First-principles data

Crystal, Space group, System, Method, Result, observed
Zn2NBr, Pna21, "C substituting for N, 1 in 8", DD-RSH-CAM, computed largest Eg near the Fermi energy 3.021 eV; computed electronic gap between occupied and empty levels 3.021 eV; net spin magnetisation per cell 1 μ_B; maximum atom-resolved spin moment 0.499 μ_B, undoped Zn2NBr (Pna21): band gap 3.28 eV
SrIr₂Si₂, I4/mmm, "(100) surface plane, 16.4 Å slab", PBEsol, electronic density of states near the Fermi level (within about 0.2 eV) 0.424 states/eV per atom, -